DFT results

Crystal  Symmetry  Case  Theory  Theoretical smallest direct gap [eV]  experiment
Br3CsGe  Pm-3m, No. 221  lattice fixed to that of CsSnBr3  DFT-r2SCAN  1.336  -
O3PbSn  Amm2, No. 38  biaxial ε∥ = -2.4%, (001) plane  DFT (LDA)  2.892  unstrained O3PbSn (Fd-3m): band gap = 2.8 eV (powder, UV-vis diffuse reflectance)
zinc blende SZn  F-43m, No. 216  biaxial ε∥ = -1%, (001) plane  PBE0@PBE  4.297  unstrained SZn (sphalerite, F-43m): band gap = 3.6 eV
GeO6PbTi2  P4/mmm, No. 123  5 GPa  TPSS  1.866  -